Computed values

| Formula | Symmetry | Functional | Result | expt. |
|---|---|---|---|---|
| trigonal MoOF | P3m1, #156 | r2SCAN+U+rVV10 | bandgap pressure coefficient α$_P$ 9.3 meV/GPa; calculated slope of E$_g$ versus the natural logarithm of volume -0.38 eV; calculated direct band gap deformation potential ∂E$_g$,dir/∂ln V -0.08 eV; volume dependence of the magnetic moment, ∂ln m/∂ln V 0.11; inverse volume compressibility 41.2 GPa | - |
| triclinic C$_{14}$H$_{22}$Cu$_3$O$_{16}$S$_2$ | P-1, #2 | r2SCAN+rVV10 | bandgap pressure coefficient α$_P$ -107 meV/GPa; calculated slope of E$_g$ versus the natural logarithm of volume 1.97 eV; calculated direct band gap deformation potential ∂E$_g$,dir/∂ln V 1.97 eV; volume dependence of the magnetic moment, ∂ln m/∂ln V 0.05; inverse volume compressibility 18.4 GPa | - |
| orthorhombic RbPtPaS$_3$ | Cmcm, #63 | r2SCAN+rVV10 | bandgap pressure coefficient α$_P$ 9.5 meV/GPa; calculated slope of E$_g$ versus the natural logarithm of volume -0.40 eV; calculated direct band gap deformation potential ∂E$_g$,dir/∂ln V -0.17 eV; inverse volume compressibility 42.0 GPa | - |
| orthorhombic BaSi$_2$O$_2$N$_2$ | Pbcn, #60 | r2SCAN | bandgap pressure coefficient α$_P$ 16.7 meV/GPa; calculated slope of E$_g$ versus the natural logarithm of volume -1.71 eV; calculated direct band gap deformation potential ∂E$_g$,dir/∂ln V -1.71 eV; inverse volume compressibility 102 GPa | - |
| triclinic C$_{20}$H$_{26}$CoF$_8$N$_4$O$_{10}$ | P-1, #2 | r2SCAN+rVV10 | bandgap pressure coefficient α$_P$ -32.7 meV/GPa; calculated slope of E$_g$ versus the natural logarithm of volume 0.52 eV; calculated direct band gap deformation potential ∂E$_g$,dir/∂ln V 0.57 eV; inverse volume compressibility 15.8 GPa | - |
| trigonal Rb$_3$LaAs$_2$O$_6$ | P-3m1, #164 | r2SCAN | bandgap pressure coefficient α$_P$ 11.9 meV/GPa; calculated slope of E$_g$ versus the natural logarithm of volume -0.43 eV; inverse volume compressibility 36.3 GPa | - |
| Ag2HgGeS4 | Pc | r2SCAN | bandgap pressure coefficient α$_P$ 29.4 meV/GPa; calculated slope of E$_g$ versus the natural logarithm of volume -1.67 eV; calculated direct band gap deformation potential ∂E$_g$,dir/∂ln V -1.67 eV; inverse volume compressibility 56.5 GPa | - |
| rhombohedral ZnIrF$_6$ | R-3, #148 | r2SCAN | bandgap pressure coefficient α$_P$ -13.6 meV/GPa; calculated slope of E$_g$ versus the natural logarithm of volume 0.49 eV; calculated direct band gap deformation potential ∂E$_g$,dir/∂ln V 0.72 eV; volume dependence of the magnetic moment, ∂ln m/∂ln V 0.04; inverse volume compressibility 36.1 GPa | - |
| SrCaMgSbP | Cmc21 | r2SCAN+rVV10 | bandgap pressure coefficient α$_P$ -29.7 meV/GPa; calculated slope of E$_g$ versus the natural logarithm of volume 1.28 eV; calculated direct band gap deformation potential ∂E$_g$,dir/∂ln V 0.92 eV; inverse volume compressibility 43.2 GPa | - |
| orthorhombic InCl (indium monochloride) | Cmcm, #63 | r2SCAN+rVV10 | bandgap pressure coefficient α$_P$ -285 meV/GPa; calculated slope of E$_g$ versus the natural logarithm of volume 5.77 eV; calculated direct band gap deformation potential ∂E$_g$,dir/∂ln V 5.02 eV; inverse volume compressibility 20.2 GPa | - |
| BiCuPdSe3 | P212121 | r2SCAN | bandgap pressure coefficient α$_P$ 10.7 meV/GPa; calculated slope of E$_g$ versus the natural logarithm of volume -0.48 eV; calculated direct band gap deformation potential ∂E$_g$,dir/∂ln V -0.40 eV; inverse volume compressibility 45.2 GPa | - |
| NaCu3Te2 | R-3m | r2SCAN | bandgap pressure coefficient α$_P$ 65.6 meV/GPa; calculated slope of E$_g$ versus the natural logarithm of volume -2.93 eV; calculated direct band gap deformation potential ∂E$_g$,dir/∂ln V -2.93 eV; inverse volume compressibility 44.6 GPa | - |
| beta-calcium orthosilicate | - | r2SCAN | bandgap pressure coefficient α$_P$ 71.7 meV/GPa; calculated slope of E$_g$ versus the natural logarithm of volume -7.81 eV; calculated direct band gap deformation potential ∂E$_g$,dir/∂ln V -7.81 eV; inverse volume compressibility 109 GPa | bulk modulus 103 GPa (powder) |
| β-indium(II) selenide | - | r2SCAN+rVV10 | bandgap pressure coefficient α$_P$ 0.6 meV/GPa; calculated slope of E$_g$ versus the natural logarithm of volume -0.02 eV; calculated direct band gap deformation potential ∂E$_g$,dir/∂ln V -0.02 eV; inverse volume compressibility 26.0 GPa | InSe (γ, R3m): bulk modulus 24 GPa (single crystal, single-crystal XRD) |
| orthorhombic germanium(II) selenide | - | r2SCAN+rVV10 | bandgap pressure coefficient α$_P$ -61.9 meV/GPa; calculated slope of E$_g$ versus the natural logarithm of volume 1.59 eV; calculated direct band gap deformation potential ∂E$_g$,dir/∂ln V 1.59 eV; inverse volume compressibility 25.8 GPa | bulk modulus 37.9 GPa |
| monoclinic C$_{12}$H$_{16}$Br$_2$N$_2$Na$_2$O$_7$S$_2$ | C2, #5 | r2SCAN+rVV10 | bandgap pressure coefficient α$_P$ -106 meV/GPa; calculated slope of E$_g$ versus the natural logarithm of volume 1.19 eV; calculated direct band gap deformation potential ∂E$_g$,dir/∂ln V 0.97 eV; inverse volume compressibility 11.2 GPa | - |
| monoclinic VS$_3$ | P2$_1$/m, #11 | r2SCAN+rVV10 | bandgap pressure coefficient α$_P$ -40.7 meV/GPa; calculated slope of E$_g$ versus the natural logarithm of volume 1.58 eV; calculated direct band gap deformation potential ∂E$_g$,dir/∂ln V 0.87 eV; volume dependence of the magnetic moment, ∂ln m/∂ln V 0.54; inverse volume compressibility 38.9 GPa | - |
| cubic Ba$_2$HfSnO$_6$ | Fm-3m, #225 | r2SCAN | bandgap pressure coefficient α$_P$ 82.1 meV/GPa; calculated slope of E$_g$ versus the natural logarithm of volume -13.6 eV; calculated direct band gap deformation potential ∂E$_g$,dir/∂ln V -13.6 eV; inverse volume compressibility 166 GPa | - |
| Y3SbO7 | Cmcm | r2SCAN | bandgap pressure coefficient α$_P$ 31.9 meV/GPa; calculated slope of E$_g$ versus the natural logarithm of volume -5.41 eV; calculated direct band gap deformation potential ∂E$_g$,dir/∂ln V -5.69 eV; inverse volume compressibility 169 GPa | - |
| monoclinic NaFe(SeO$_4$)$_2$ | C2/m, #12 | r2SCAN+U | bandgap pressure coefficient α$_P$ 8.2 meV/GPa; calculated slope of E$_g$ versus the natural logarithm of volume -0.26 eV; calculated direct band gap deformation potential ∂E$_g$,dir/∂ln V -0.25 eV; volume dependence of the magnetic moment, ∂ln m/∂ln V 0.00; inverse volume compressibility 31.3 GPa | - |
| orthorhombic LaMnGaO$_5$ | Pbam, #55 | r2SCAN+U | bandgap pressure coefficient α$_P$ 23.0 meV/GPa; calculated slope of E$_g$ versus the natural logarithm of volume -4.07 eV; calculated direct band gap deformation potential ∂E$_g$,dir/∂ln V -3.91 eV; volume dependence of the magnetic moment, ∂ln m/∂ln V 0.49; inverse volume compressibility 177 GPa | - |
| tetragonal LuOI (lutetium oxide iodide) | P4/nmm, #129 | r2SCAN+rVV10 | bandgap pressure coefficient α$_P$ 7.2 meV/GPa; calculated slope of E$_g$ versus the natural logarithm of volume -0.21 eV; calculated direct band gap deformation potential ∂E$_g$,dir/∂ln V 1.94 eV; inverse volume compressibility 29.6 GPa | - |
| MgV4O4(PO4)4 | P-1 | r2SCAN+U | bandgap pressure coefficient α$_P$ -21.5 meV/GPa; calculated slope of E$_g$ versus the natural logarithm of volume 2.21 eV; volume dependence of the magnetic moment, ∂ln m/∂ln V -0.17; inverse volume compressibility 103 GPa | - |
| barium silver bismuth sulfide (BaAgBiS3) | P21/m, monoclinic | r2SCAN+rVV10 | bandgap pressure coefficient α$_P$ 38.8 meV/GPa; calculated slope of E$_g$ versus the natural logarithm of volume -1.80 eV; calculated direct band gap deformation potential ∂E$_g$,dir/∂ln V -2.19 eV; inverse volume compressibility 46.3 GPa | - |
| trigonal KLiCdS$_2$ | P3m1, #156 | r2SCAN | bandgap pressure coefficient α$_P$ 86.0 meV/GPa; calculated slope of E$_g$ versus the natural logarithm of volume -3.16 eV; calculated direct band gap deformation potential ∂E$_g$,dir/∂ln V -3.16 eV; inverse volume compressibility 36.7 GPa | - |
| monoclinic AgHfTeO$_6$ | C2/c, #15 | r2SCAN | bandgap pressure coefficient α$_P$ 6.3 meV/GPa; calculated slope of E$_g$ versus the natural logarithm of volume -0.41 eV; calculated direct band gap deformation potential ∂E$_g$,dir/∂ln V -0.85 eV; volume dependence of the magnetic moment, ∂ln m/∂ln V -0.01; inverse volume compressibility 65.4 GPa | - |
| monoclinic CsFeI$_4$ (caesium tetraiodoferrate(III)) | P2$_1$/c, #14 | r2SCAN+U+rVV10 | bandgap pressure coefficient α$_P$ -81.4 meV/GPa; calculated slope of E$_g$ versus the natural logarithm of volume 0.87 eV; calculated direct band gap deformation potential ∂E$_g$,dir/∂ln V 0.84 eV; volume dependence of the magnetic moment, ∂ln m/∂ln V 0.08; inverse volume compressibility 10.7 GPa | - |
| Ni2MnGeO6 | R3 | r2SCAN+U | bandgap pressure coefficient α$_P$ 15.7 meV/GPa; calculated slope of E$_g$ versus the natural logarithm of volume -3.43 eV; calculated direct band gap deformation potential ∂E$_g$,dir/∂ln V -4.19 eV; volume dependence of the magnetic moment, ∂ln m/∂ln V 0.51; inverse volume compressibility 218 GPa | - |
| Bi2NiPdO6 | P21/c | r2SCAN+U | bandgap pressure coefficient α$_P$ -8.1 meV/GPa; calculated slope of E$_g$ versus the natural logarithm of volume 0.88 eV; calculated direct band gap deformation potential ∂E$_g$,dir/∂ln V 1.19 eV; volume dependence of the magnetic moment, ∂ln m/∂ln V 0.11; inverse volume compressibility 109 GPa | - |
| rhombohedral BiCO$_3$ | R-3m, #166 | r2SCAN+rVV10 | bandgap pressure coefficient α$_P$ -38.1 meV/GPa; calculated slope of E$_g$ versus the natural logarithm of volume 1.70 eV; calculated direct band gap deformation potential ∂E$_g$,dir/∂ln V 1.40 eV; inverse volume compressibility 44.7 GPa | - |
| monoclinic Zr$_2$RhIrAs$_2$ | Pm, #6 | r2SCAN | bandgap pressure coefficient α$_P$ 47.4 meV/GPa; calculated slope of E$_g$ versus the natural logarithm of volume -7.80 eV; calculated direct band gap deformation potential ∂E$_g$,dir/∂ln V -7.80 eV; inverse volume compressibility 164 GPa | - |
| rhombohedral Ba$_3$Rh$_2$RuO$_9$ | R3m, #160 | r2SCAN | bandgap pressure coefficient α$_P$ -15.0 meV/GPa; calculated slope of E$_g$ versus the natural logarithm of volume 1.61 eV; calculated direct band gap deformation potential ∂E$_g$,dir/∂ln V 2.75 eV; volume dependence of the magnetic moment, ∂ln m/∂ln V 2.31; inverse volume compressibility 107 GPa | - |